Within PET-MAD-S 1.6 (machine-learned potential), AgSn (space group P4mm) is found to have a volume of 21.8 A^3/atom.
Hg3MgS4 (space group Amm2) was studied in CHGNet 0.3.0 (machine-learned potential), where its volume equals 26.1 A^3/atom.
triclinic C18H4Cl4As4S4 (space group P-1, triclinic) (at 2 GPa) was studied in MACE-MPA-0+D3(BJ) (machine-learned potential), where its volume equals 14.1 A^3/atom.
orthorhombic Zr2ZnAl (space group Pmmm, orthorhombic) was studied in MACE-MPA-0 (machine-learned potential), where its volume equals 18.9 A^3/atom.
Zr2HgAl (space group P4/mmm) was studied in LDA, where its volume equals 19.0 A^3/atom.
rhombohedral ScNb3Co8 (space group R3m, rhombohedral) was studied in PBEsol, where its volume equals 12.3 A^3/atom.
S (space group R-3m) was studied in rVV10, where its volume equals 23.0 A^3/atom. Measurements on S (Fddd) find a volume of 25.76 Å³/atom (298 K, diffraction).
monoclinic MgV3O8 (space group C2/m, monoclinic) was studied in r2SCAN, where its volume equals 11.9 A^3/atom.
rhombohedral HfTiSnS6 (space group R-3, rhombohedral) was studied in rev-vdW-DF2, where its volume equals 21.6 A^3/atom.
Within r2SCAN+D3(BJ), monoclinic C8H4F2O2 (space group C2/c, monoclinic) is found to have a volume of 11.5 A^3/atom.
stannite BeCu2SnSe4 (space group I-42m) was studied in PET-OMAD-S (machine-learned potential), where its volume equals 21.0 A^3/atom.
triclinic C4Br4S3 (space group P-1, triclinic) ((010) plane strained biaxially by +0.75%) was studied in rVV10, where its volume equals 22.5 A^3/atom.
tetragonal LiHg2TlO4 (space group I-42m, tetragonal) was studied in PBEsol, where its volume equals 15.6 A^3/atom.
BaPtS3 (space group P63/mmc) was studied in PBEsol, where its volume equals 22.8 A^3/atom.
Within PET-OMat-S (machine-learned potential), tetragonal Co4AgIr (space group P4/mmm, tetragonal) is found to have a volume of 12.7 A^3/atom.
orthorhombic Ti5CrMn6 (space group Immm, orthorhombic) was studied in PBEsol, where its volume equals 12.4 A^3/atom.
Y2MnZrS6 (space group R3) (-1.6% biaxial strain in the (10-10) plane) was studied in r2SCAN, where its volume equals 22.6 A^3/atom.
tetragonal Pd6NiBi (space group P4/mmm, tetragonal) ([001] axis strained uniaxially by +2%) was studied in PET-OMat-S (machine-learned potential), where its volume equals 16.0 A^3/atom.
tetragonal PuGa (space group I4/mmm, tetragonal) ([110] axis strained uniaxially by +0.75%) was studied in SevenNet-0 (machine-learned potential) (remark: doubtful), where its volume equals 22.7 A^3/atom.
Within r2SCAN, rhombohedral Sc2V3Cu (space group R-3m, rhombohedral) is found to have a volume of 16.1 A^3/atom.
tetragonal YRuPO (space group P4/nmm, tetragonal) was studied in SevenNet-0 (machine-learned potential), where its volume equals 15.7 A^3/atom.
monoclinic PbMgSn2SeS3 (space group Cm, monoclinic) was studied in PBEsol, where its volume equals 23.7 A^3/atom.
trigonal CoMn (space group P-3m1, trigonal) was studied in PBEsol, where its volume equals 10.8 A^3/atom.
Within MACE-MPA-0 (machine-learned potential), Li5BiO5 (space group C2/m) is found to have a volume of 11.1 A^3/atom. Experimentally, Li5BiO5 (Cm) has a volume of 10.52 Å³/atom (diffraction).